First-principles data

| Compound | Symmetry | Case | Method | Remark | Result | experiment |
|---|---|---|---|---|---|---|
| MnCuGa | P6_3/mmc | - | SevenNet-l3i5 (machine-learned potential) | - | bulk modulus B 79 GPa | - |
| ScMo2Si2 | P4/mbm | - | PBEsol+DMFT | - | largest long-lived d-shell local moment in the paramagnetic state 0.144 μB; max. instantaneous d moment 1.719 μB; QP mass enhancement 1.101 | - |
| W4SeTe7 | Cm | - | GW (G0W0 from HSE06) | - | calculated Eg^dir 1.451 eV | - |
| LaLuY2O6 | Pm | +0.5% strain applied along the [100] axis | HSE | - | calculated Eg^dir 5.519 eV | - |
| Rb2Na2TiTe4 | C222 | - | GGA-PBEsol | doubtful | average electron effective mass 1.60 m_e | - |
| CdHgZn4S6 | P3m1 | - | GGA-PBEsol | - | average electron effective mass 0.13 m_e | - |
| Cu2Sb-type MnAlGe | - | 15 GPa | r²SCAN | - | wavenumber of the lowest-lying optical phonon at the Brillouin zone centre (negative if imaginary) 137.4 1/cm | - |
| VPt | P4/mmm | -2% strain applied along the [001] axis | GGA-PBEsol | - | calculated E_gap 0.0 eV | - |
| Mo3AsP2 | P-62c | - | PET-OMat-S (machine-learned potential) | - | bulk modulus B 202 GPa | - |
| ZrNi2Si2 | I4/mmm | -1.2% isotropic strain within the (001) plane | r²SCAN | - | a 3.705 angstrom; c 9.759 angstrom; crystallographic density Dx 6.562 g/cm³; mean NN distance 2.373 angstrom; min. Zr–1NN distance 2.867 angstrom; maximum first-shell Zr–neighbour separation r_max 3.063 angstrom | unstrained ZrNi2Si2 (I4/mmm): a = 3.75, c = 9.68 Å (diffraction) |
| Sr2Cu2MgO2S2 | I4/mmm | - | GGA-PBEsol | - | calculated Eg^dir 1.583 eV | - |
| BeZnS2 | P3m1 | -2% strain applied along the [1-100] axis | PBEsol0 | - | calculated Eg^dir 4.937 eV | - |
| Cu2ZnSnSe3Te | Cm | -2.4% isotropic strain within the (001) plane | HSEsol+SOC | doubtful | calculated Eg^dir 0.361 eV | - |
| SrIn5 | F-43m | - | GGA-PBEsol | - | crystallographic density Dx 6.615 g/cm³; mean NN distance 3.254 angstrom; a 8.726 angstrom; d_avg (In site to first-shell neighbours) 3.314 angstrom | - |
| ordered Zn0.8Cd0.2S0.4Te0.6 | Cm | - | HSE | - | crystallographic density Dx 5.193 g/cm³; mean NN distance 2.488 angstrom; a 21.78 angstrom; lattice parameter b 4.209 angstrom; c 5.942 angstrom; β (conventional cell) 105.5 deg | - |
| Hf4ZnO2S | P-6m2 | - | vdW-DF2 | doubtful: it includes the strain energy of another functional's geometry | formation energy from the elements -1.4 eV atom⁻¹ | - |
| α2-Ti3Ga | - | - | MACE-MPA-0 (machine-learned potential) | without LO-TO splitting | highest-frequency Γ mode without LO–TO splitting 223 1/cm | - |
| MgFeF6 | R-3 | - | r²SCAN | - | c 13.21 angstrom; crystallographic density Dx 3.339 g/cm³; mean NN distance 1.852 angstrom; min. Mg–1NN distance 1.984 angstrom; maximum first-shell Mg–neighbour separation r_max 1.984 angstrom | - |
| 2H-WS2 | P63/mmc | +4.5% shear strain between [0001] and [1-100] | r²SCAN | - | calculated Eg^dir 1.986 eV | unstrained WS2 (P63/mmc): smallest direct gap = 1.97 eV (spectroscopic ellipsometry) |
| TiRuPtCu | Pmmm | - | r²SCAN+rVV10 | - | calculated E_gap 0.0 eV | - |
| TiZr2Ru | I4/mmm | - | GGA-PBEsol | - | bulk modulus B 136 GPa | - |
| Hf3S2 | I4/mmm | - | r²SCAN+D3(BJ) | - | formation energy from the elements -1.4 eV atom⁻¹ | - |
| HfVTi2N4 | Pmmm | - | GGA-PBEsol | - | wavenumber of the lowest-lying optical phonon at the Brillouin zone centre (negative if imaginary) 135.8 1/cm | - |
| LaHf2NbO8 | I-4 | - | MACE-MPA-0 (machine-learned potential) | without LO-TO splitting | highest-frequency Γ mode without LO–TO splitting 779 1/cm | - |